Computed values

## osbornite (TiN)
PBEsol results
lattice parameter a: 4.206 Å
calculated density: 5.522 g/cm^3
average nearest-neighbor distance: 2.103 Å
distance from nitrogen to the closest atom in its first coordination shell: 2.103 Å
largest N–ligand distance in the first coordination shell: 2.103 Å
experiment: a = 4.23 Å, density 5.4 g/cm³ (cubic, 293 K)

## ordered Sn0.25Si0.75S2 (C2)
PET-OMat-S (machine-learned potential) results
mean atomic volume: 25.1 Å³/atom

## SnCu2ZnO4 (P4mm), at 4.5 gigapascals
LDA results
N(E) within ~0.2 eV of EF: 0.352 states/eV per atom

## Zn2Cd2STe3 (Pm)
PBEsol results
calculated Eg: 0.00 eV

## ordered W0.125Mo0.875 (P2/m), biaxially strained by +2.4% in the (100) plane
EAM (force field) results
strain energy: 24.89 meV/atom
average in-plane normal stress (+ tensile, − compressive): 10.37 GPa

## ordered W0.5Mo0.5Te2, free-standing 2D crystal
PBEsol results
formation energy: -0.18 eV per atom

## Pt6Co2Pr2As (Amm2)
PBE results
lattice parameter a: 4.276 Å
length of lattice vector b: 16.55 Å
lattice constant c: 5.581 Å

## MoS2, sheet, +1% biaxial strain in its plane
HSE06 results
calculated direct gap Eg,dir: 2.169 eV

## K2GeBr6 (P4/mnc)
PBE results
mean atomic volume: 33.0 Å³/atom

## Sn2CuAu (P-3m1), biaxially strained by +2% in the (0001) plane
RPBE results
N(E) within ~0.4 eV of EF: 0.373 states/eV per atom
strain energy: 6.632 meV/atom
average in-plane normal stress (+ tensile, − compressive): 2.264 GPa

## Cr2F5 (C2/c), uniaxially strained by -2.25% along [010], zero transverse strain
PBE results
net magnetization: 1.00 μB/atom

## Fe2ZnSe4 (Fd-3m)
PBEsol results
remark: not the ground state
N(E) within ~0.4 eV of EF: 0.919 states/eV per atom
spin polarization P close to the Fermi level: -69.68 %
maximum local spin moment: 0.954 μ_B

## MgS (F-43m)
PBE results
mean atomic volume: 23.1 Å³/atom
experiment: MgS (Fm-3m): volume 17.61 Å³/atom (diffraction)

## TiSiC2 (P3m1), ordered, space group P3m1, 12% unlike pairs
PET-OMAD-S (machine-learned potential) results
mean atomic volume: 11.6 Å³/atom

## CuCoF5 (Pnma)
PBE+U results
mean atomic volume: 13.2 Å³/atom

## InAlSc2N4 (C2)
PBEsol results
mean atomic volume: 10.9 Å³/atom

## Ga2TeSe (P63mc)
LDA results
directional harmonic mean hole mass ⟨1/mh*⟩⁻¹: 0.129 m0
Hill shear modulus: 18.15 GPa
isotropic Young's modulus in the Voigt–Reuss–Hill (VRH) scheme: 45.40 GPa
c11: 86.09 GPa
c12: 22.15 GPa

## GeSc2SeTe3 (Imm2)
AM05 results
remark: doubtful: the gap is so narrow that the bands may be inverted
directional harmonic mean hole mass ⟨1/mh*⟩⁻¹: 0.401 m0

## TiOF (R-3m)
r2SCAN results
N(E) within ~0.2 eV of EF: 0.628 states/eV per atom
spin polarization P close to the Fermi level: 100 %
maximum local spin moment: 0.931 μ_B

## TaS2, free-standing 2D crystal, +4% equibiaxial in-plane strain
PBEsol results
N(E) within ~0.2 eV of EF: 0.812 states/eV per atom
strain energy: 46.44 meV/atom
avg. in-plane σ2D (tension > 0): 5.658 N/m

## TaVNbCN2 (Amm2), +3% biaxial strain in the (010) plane, other dimensions held
PBEsol results
N(E) within ~0.4 eV of EF: 0.308 states/eV per atom
strain energy: 38.88 meV/atom
average in-plane normal stress (+ tensile, − compressive): 18.40 GPa

## PtCo3Si4 (R3)
GFN1-xTB (tight binding) results
mean atomic volume: 12.6 Å³/atom

## AlAgSc2 (F-43m)
PBE results
N(E) within ~0.2 eV of EF: 1.424 states/eV per atom
Fermi velocity averaged over the Fermi surface: 1.515 10⁵ m/s
c11: 61.36 GPa
c12: 74.31 GPa
c44: 11.10 GPa
orientationally averaged unscreened plasma frequency: 2.445 eV

## Al4PN3 (P-43m)
LDA results
empirically estimated Vickers hardness: 13.62 GPa
vL (polycrystal): 9.527 km/s
polycrystalline transverse sound velocity: 5.430 km/s
Debye temperature from elastic constants: 778.8 K

## SiO2 (C2), at 10 GPa
WC results
calculated direct gap Eg,dir: 6.388 eV
experiment: SiO2 (P42/mnm) at ambient pressure: optical gap 8.75 eV (single crystal, 290 K, optical absorption threshold)

## Cu3Co (Cmmm), biaxially strained by +3% in the (001) plane
PBEsol results
remark: doubtful: the average over energy may be far from the value at the Fermi level itself, and can even change the other way
N(E) within ~0.2 eV of EF: 0.689 states/eV per atom
spin polarization P close to the Fermi level: -49.65 %

## BeIBr (Ima2)
HSE06@PBE results
calculated direct gap Eg,dir: 5.554 eV

## SnZn2SiO6 (R3), biaxially strained by -1.2% in the (0001) plane
r2SCAN results
strain along the (0001) plane normal: 0.842 %

## TaBiPb2O6 (Amm2)
GLLB-SC results
calculated direct gap Eg,dir: 3.308 eV

## ordered GeTe0.5S0.5 (P4/mmm)
rev-vdW-DF2 results
c44: 24.34 GPa
Poisson's ratio νH in the Hill approximation: 0.203
vL (polycrystal): 4.553 km/s
polycrystalline transverse sound velocity: 2.778 km/s
Debye temperature from elastic constants: 314.9 K

## Eu2STe (R-3m)
PET-OMat-S (machine-learned potential) results
remark: without LO-TO splitting
maximum zone-center phonon frequency (no LO-TO splitting): 193 1/cm

## ordered Si0.5Sn0.5O2 (Pmn21)
PBE results
calculated direct gap Eg,dir: 1.709 eV